Computed values

With MS-B86bl, we obtain for TiZrCu2 in P4mm a density of states within about 0.2 eV of the Fermi level of 0.632 states/eV per atom and a mean Fermi velocity of 4.037 10⁵ m/s.
Calculations on tetragonal ordered K0.25Rb0.75SrBi in I4mm, tetragonal with AK13 yield a calculated band gap of 2.63 eV.
With SevenNet-l3i5 (machine-learned potential), we obtain for cubic MgNbRuNi in F-43m, cubic a volume of 15.0 Å³ per atom.
Calculations on tetragonal CuAlSnS4 in I-4, tetragonal with r²SCAN yield a volume of 21.9 Å³ per atom.
Calculations on trigonal Mo5W4 in P-3m1, trigonal with HISS yield a calculated band gap of 0.00 eV.
With PBEsol, we obtain for monoclinic Na2BeGeSe2S2 in C2, monoclinic a formation energy of -0.82 eV per atom.
Calculations on rhombohedral Na2SiTeO6 in R3, rhombohedral with vdW-DF3-opt1 yield a calculated band gap of 2.93 eV.
With r²SCAN, we obtain for Ga2CS in I-42d (-1.2% biaxial strain in the (100) plane) an energy relative to the unstrained cell of 2.799 meV/atom and a mean in-plane stress, positive in tension of -2.406 GPa.
Calculations on t-zirconia with r²SCAN yield a volume of 11.3 Å³ per atom. As measured, it has a volume of 11.13 Å³/atom (diffraction).
Calculations on rhombohedral Ti3RuCN3 in R3m, rhombohedral with HSE06 (remark: doubtful: it includes the strain energy of another functional's geometry) yield a formation energy of -1.18 eV per atom.
Calculations on Pb6S3Se2Te in C2/m with r²SCAN yield a formation energy of -0.64 eV per atom.
Calculations on trigonal ordered Cd0.75Hg0.25S0.5Te0.5 in P3m1, trigonal (at 6 GPa) with Stillinger-Weber (force field) (remark: without LO-TO splitting) yield a highest zone-center phonon frequency of 381 cm⁻¹.
With HSE06+D3(BJ), we obtain for monoclinic ordered InSe0.25S0.75 in Cm, monoclinic (-0.5% biaxial strain in the (100) plane) a calculated smallest direct gap of 1.587 eV, an energy relative to the unstrained cell of 0.399 meV/atom and a mean in-plane stress, positive in tension of -0.493 GPa.
With r²SCAN+D3(BJ)-ATM, we obtain for Ca2Ga4SO7 in R3m a hole mass (harmonic mean over directions) of 0.873 m_e.
Calculations on B19′ NiTi (+3.6% shear strain between [100] and [010]) with AM05 yield a density of states within about 0.2 eV of the Fermi level of 0.764 states/eV per atom, a mean Fermi velocity of 1.919 10⁵ m/s, an energy relative to the unstrained cell of 4.958 meV/atom and a shear stress of 3.303 GPa.
With r²SCAN, we obtain for tetragonal Ba3BeN2S in P4/mmm, tetragonal a mean electron effective mass of 0.47 electron masses.
Calculations on tetragonal Ba2Mg in I4/mmm, tetragonal with HSE06 yield a lowest optical phonon at the zone centre (negative if imaginary) of 56.95 cm⁻¹.
Calculations on tetragonal Li2Be2PBi in P4mm, tetragonal with PET-OMAD-S (machine-learned potential) yield a volume of 15.8 Å³ per atom.
Calculations on monoclinic CsInSe in C2/m, monoclinic with AM05 yield a calculated smallest direct gap of 1.313 eV.
With PET-OMat-S (machine-learned potential), we obtain for LaRhAs in I41md (-1.5% biaxial strain in the (001) plane) a lowest optical phonon at the zone centre (negative if imaginary) of 55.21 cm⁻¹.
Calculations on tetragonal Pt3Ni2Au in P4/mmm, tetragonal with MS0 yield a density of states within about 0.2 eV of the Fermi level of 0.656 states/eV per atom, a spin polarisation near the Fermi level of -41.98 % and a largest spin moment on one atom of 1.105 μB.
With optB88-vdW, we obtain for trigonal KInSe2 in P-3m1, trigonal a mean electron effective mass of 0.13 electron masses.
Calculations on rhombohedral ordered Cd0.2Mg0.4Zn0.4Se in R3m, rhombohedral with HISS+SOC yield a calculated smallest direct gap of 2.532 eV.
With r²SCAN, we obtain for monoclinic Rh3Ni2 in C2/m, monoclinic a volume of 12.5 Å³ per atom.
With PET-OMat-S (machine-learned potential), we obtain for hexagonal Ti4CuInN2 in P-6m2, hexagonal a lowest optical phonon at the zone centre (negative if imaginary) of 73.80 cm⁻¹.
Calculations on rhombohedral Sc2GeSe4 in R-3m, rhombohedral with LDA yield a formation energy of -0.65 eV per atom.
Calculations on Hf2ZrC3 in I4/mmm with PBEsol yield a calculated band gap of 0.00 eV.
With TPSS, we obtain for trigonal SnPb3CGe3 in P3m1, trigonal (remark: doubtful: it includes the strain energy of another functional's geometry) a formation energy of 0.67 eV per atom.
With r²SCAN, we obtain for orthorhombic vanadium monoboride in Pnma, orthorhombic (on the lattice of MnB) (remark: without LO-TO splitting) a highest zone-center phonon frequency of 822 cm⁻¹.
With r²SCAN, we obtain for tetragonal Co2HfV in P4/mmm, tetragonal a volume of 14.0 Å³ per atom.
Calculations on rhombohedral MgLu2SnO6 in R-3, rhombohedral with HSE06 yield a calculated band gap of 5.49 eV.
With BEEF-vdW, we obtain for NbCoSi in F-43m a volume of 14.9 Å³ per atom.